Simulation summary

## Mg3F2Br4 (space group I4/mmm), S substituting for Br, 1 in 16
PBEsol results
net magnetic moment of the simulation cell (spin only): 0.999 μB
max. atomic spin moment m$_{s}$: 0.452 μB

## chalcopyrite AgGaS2 (space group I-42d), neutral Ag vacancy, 32-atom cell
PBE results
remark: doubtful
net magnetic moment of the simulation cell (spin only): 0.457 μB
max. atomic spin moment m$_{s}$: 0.034 μB

## Si2GeN4 (space group P21/m)
PBEsol results
atomic volume: 11.1 Å^3/atom

## Ta$_{5}$As$_{4}$ (space group I4/m)
PET-OMAD-S (machine-learned potential) results
atomic volume: 18.1 Å^3/atom
expt.: volume 18.29 Å³/atom (diffraction)

## Hf$_{2}$N$_{2}$Se (space group P$\bar{3}$m1)
PET-OMat-S (machine-learned potential) results
atomic volume: 15.1 Å^3/atom

## CoCuTe$_{4}$ (space group P2$_{1}$/c)
vdW-DF results
remark: doubtful: it includes the strain energy of another functional's geometry
formation energy per atom: 0.18 eV atom⁻¹

## MgZn3O4 (space group Pmm2), N substituting for O (next to 2 Mg and 2 Zn), 6.25% N
PBEsol results
a-axis length: 3.260 angstrom
length of lattice vector b: 6.519 angstrom
cell length c: 4.476 angstrom
average distance from the dopant site to its 4 nearest neighbors: 1.980 angstrom
relative variation of the volume per atom: 0.390 %

## ordered WGe$_{0.5}$Si$_{1.5}$(010) (space group Amm2), 6.9 Å film
PBE results
surface energy: 2.06 J m⁻²

## Na$_{8}$Ti$_{3}$SnO$_{12}$ (space group C2)
MACE-MPA-0 (machine-learned potential) results
formation energy per atom: -2.36 eV atom⁻¹

## hafnium germanate (space group Cmmm), neutral point defect Vac$_{\mathrm{O}}$ (next to 1 Ge and 2 Hf), 24-atom cell, from the pure elements
MACE-MPA-0+D3(BJ) (machine-learned potential) results
formation energy E$_{f}$: 5.51 eV

## Ti$_{8}$C$_{5}$ (space group R$\bar{3}$m), point defect B$_{\mathrm{C}}$ (site 2 of 3), 1 in 10
r²SCAN results
a-axis length: 6.156 angstrom
cell length c: 14.87 angstrom
average distance from the dopant site to its 6 nearest neighbors: 2.214 angstrom
relative variation of the volume per atom: 1.294 %

## HfSSe (space group P3m1), Bi substituting for Hf (site 4 of 5), 1 in 15
PBE+D3(BJ) results
a-axis length: 3.675 angstrom
cell length c: 29.71 angstrom
average distance from the dopant site to its 6 nearest neighbors: 2.858 angstrom
relative variation of the volume per atom: 1.417 %

## GeSi2O6 (space group C2), Ga substituting for Si, 1 in 8
MACE-MPA-0 (machine-learned potential) results
substitution energy E$_{sub}$: 4.51 eV

## ordered Ba$_{0.5}$Sr$_{0.5}$TiO$_{3}$ (space group I4mm)
PBE results
crystallographic density D$_{x}$: 5.360 g/cm³
nearest-neighbor distance averaged over all atoms: 2.081 angstrom
a-axis length: 5.612 angstrom
cell length c: 8.197 angstrom
Ba–neighbour distance averaged over the 12 closest atoms: 2.839 angstrom
Sr–neighbour distance averaged over the 12 closest atoms: 2.842 angstrom

## TaWS$_{4}$ (space group P$\bar{6}$m2), neutral point defect Vac$_{\mathrm{W}}$, 24-atom cell, from the pure elements
PET-MAD-S 1.6 (machine-learned potential) results
remark: doubtful: it includes the strain energy of another functional's geometry
formation energy E$_{f}$: 5.59 eV

## LiAg2In2 (space group R-3m)
PBE results
N(E) within ~0.4 eV of E$_{F}$: 0.268 states/eV per atom